BiNbO4 (space group I-4m2) (at 20 GPa) was studied in r2SCAN meta-GGA, where its volume equals 14.4 Å³ per atom. As measured, BiNbO4 (P-1) at ambient pressure has a volume of 13.55 Å³/atom (diffraction). ordered W0.25Mo0.75 (space group R-3m) was studied in EAM (force field), where its volume equals 15.8 Å³ per atom. Within GGA-PBEsol, ScBi2FeO6 (space group R3) (+2.4% uniaxial strain along [0001], other dimensions held) (remark: doubtful) is found to have a mean electron effective mass of 3.46 electron masses. Within DFT-LDA, PbMnCl6 (space group Pmma) is found to have a net magnetic moment of 0.48 μB per atom. NbWAl6 (space group Cmmm) was studied in GGA-PBEsol, where its density of states within about 0.2 eV of the Fermi level equals 0.386 states/eV per atom, its shear modulus (Hill average) equals 97.37 GPa, its Young's modulus (Hill average) equals 238.3 GPa, its Poisson's ratio (Hill average) equals 0.224, its longitudinal speed of sound in a polycrystal equals 6.765 km/s and its transverse speed of sound in a polycrystal equals 4.035 km/s. CoCuSi2 (space group Pmn2_1) was studied in GGA-PBEsol, where its formation energy equals -0.29 eV per atom. A two-dimensional crystal of TiS2 (titanium disulfide) was studied in GGA-PBE, where its electron affinity equals 5.72 eV. hexagonal diamond silicon was studied in WC, where its volume equals 20.2 Å³ per atom. In the lab, Si (Fd-3m) shows a volume of 20.02 Å³/atom (298 K, diffraction).